crystal, symmetry, experimental value, theory, atomic volume [Å^3/atom]
selenium tetrachloride, C2/c, volume 27.18 Å³/atom (diffraction), "MACE-MPA-0 (a learned potential that was trained on PBE), at its own relaxed structure and not DFT's", 33.6
B1 lead selenide, -, "volume 28.45 Å³/atom (120 K, diffraction)", "PET-MAD (a learned potential that was trained on r2SCAN), at its own relaxed structure and not DFT's", 29.6
CsTbCdSe3, Cmcm, "volume 31.23 Å³/atom (153 K, diffraction)", BEEF-vdW, 33.6
LuFe₂O₄, R3̄m, volume 12.34 Å³/atom (diffraction), optB86b-vdW, 12.0
monoclinic GeP, C2/m, "volume 20.75 Å³/atom (90 K, diffraction)", r2SCAN+D4, 21.5
buetschliite (K₂Ca(CO₃)₂), -, volume 13.80 Å³/atom (diffraction), r2SCAN+D4, 13.5
MnNi, P4/mmm, volume 11.89 Å³/atom (diffraction), DFT (LDA), 10.5
B20 iron germanide, P2₁3, volume 12.89 Å³/atom (diffraction), LAK, 14.2
KIn(TeO₃)₂, Pnma, "volume 16.01 Å³/atom (298 K, diffraction)", DFT (LDA), 14.7
Mn5Si3-type Zr₅Si₃, -, volume 18.71 Å³/atom (diffraction), DFT-PBEsol, 18.8
half-Heusler titanium cobalt antimonide, -, -, MS2, 16.6
γ-silver tungstate, Fd3̄m, -, revPBE, 15.9
PdPb₂, I4/mcm, volume 22.95 Å³/atom (diffraction), vdW-DF3-opt2, 23.6
CsLu₇S₁₁, Cmce, "volume 25.13 Å³/atom (293 K, diffraction)", r2SCAN+D4, 25.0
Ag₂GeS₃, Cmc2₁, volume 22.06 Å³/atom (diffraction), DFT-r2SCAN, 22.4
scheelite-type barium molybdate, I4₁/a, "volume 16.67 Å³/atom (298 K, diffraction)", revTPSS, 16.8
CaCu5-type lanthanum pentanickel, P6/mmm, volume 14.42 Å³/atom (diffraction), DFT-PBEsol, 13.7
hexagonal close-packed magnesium, -, volume 23.79 Å³/atom (diffraction), RPBE, 23.7
MnSn2, I4/mcm, volume 20.13 Å³/atom (diffraction), "PET-OMATPES (a learned potential that was trained on r2SCAN), at its own relaxed structure and not DFT's", 21.3
FeB-type TiSi, Pnma, -, B3LYP, 15.0
Na₃Li(SO₄)₂·6H₂O, R3c, -, rev-vdW-DF2, 9.7
CaZn₂P₂, P3̄m1, volume 19.31 Å³/atom (diffraction), DFT-r2SCAN, 19.0
orthorhombic tungsten ditelluride, -, -, DFT-PBE, 29.5
α-yttrium, -, volume 33.79 Å³/atom (diffraction), BLYP, 33.7